First-principles data

r2SCAN+rVV10 predicts that GeIBr [P3m1] (superlattice with a 1 + 1 repeat) has a calculated band gap of 2.36 eV.
HSEsol predicts that ordered Ba₀.₅Sr₀.₅Se₂Te [P-4] (superlattice with a 1 + 1 repeat) has a calculated band gap of 1.78 eV.
sX-LDA gives rutile niobium dioxide [P4₂/mnm] a calculated band gap of 0.00 eV. In the lab, NbO2 (I41/a) shows a band gap of 0.88 eV.
HSE predicts that PdAu [Pm-3m] (superlattice with a 1 + 1 repeat) has a calculated band gap of 0.00 eV.
MS-B86bl predicts that PdPtZn2O4 [R-3m] (1 + 1 superlattice) has a calculated band gap of 0.00 eV.
HSE gives ordered BaZr₀.₅Ti₀.₅O₃ [P4mm] (superlattice with a 2 + 2 repeat) a calculated band gap of 3.25 eV. Experiment gives BaZr0.5Ti0.5O3 (alloy, Pm-3m) a band gap of 3.3 eV (diffuse reflectance).
TPSS gives Rb₂ZrI₆ [Fm-3m] a calculated band gap of 1.91 eV.
HSE gives TiNiPt2Al2 [Amm2] a calculated band gap of 0.00 eV.
OFR2 gives CdCoNiIn [F-43m] (remark: not the ground state) a calculated band gap of 0.00 eV.
r2SCAN+rVV10 gives Sr3Pb3N2Bi2 [P-6m2] (1 + 1 superlattice) a calculated band gap of 0.00 eV.
HSE06@PBE predicts that perovskite potassium trifluorozincate has a calculated band gap of 6.32 eV.
HSE gives Ta₄CoNi [Cmme] (superlattice with a 1 + 1 repeat) a calculated band gap of 0.00 eV.